Zr$_{3}$GeO(110) (Cmcm, no. 63), film 10.1 angstroms in thickness by HSE => calculated bandgap 0.00 eV
AlSn$_{4}$(001) (Ccce, no. 68), film 13.2 angstroms in thickness by HSE => calculated bandgap 0.00 eV
CsRbCd$_{2}$Sb$_{2}$ (C2/m, no. 12) by DFT-LDA (remark: doubtful: the gap is so narrow that the bands may be crossed or inverted) => calculated bandgap 0.03 eV
Na$_{3}$BiO$_{4}$(010) (P2/c, no. 13), film 13.4 angstroms in thickness by r²SCAN => calculated bandgap 1.48 eV; vs experimental value: bulk Na3BiO4 (monoclinic, P2/c): band gap 2.61 eV (powder)
NaZn$_{2}$AlSeS$_{3}$ (Cm, no. 8) by GGA-PBEsol => calculated bandgap 2.09 eV
SrCa$_{3}$Rh(001) (P$\bar{1}$, no. 2), film 7.0 angstroms in thickness by HSE => calculated bandgap 0.00 eV
Y$_{4}$NiRu$_{3}$Ga (Cm, no. 8) by r²SCAN => calculated bandgap 0.00 eV
Ta$_{3}$NbV (C2/m, no. 12) by HSE => calculated bandgap 0.00 eV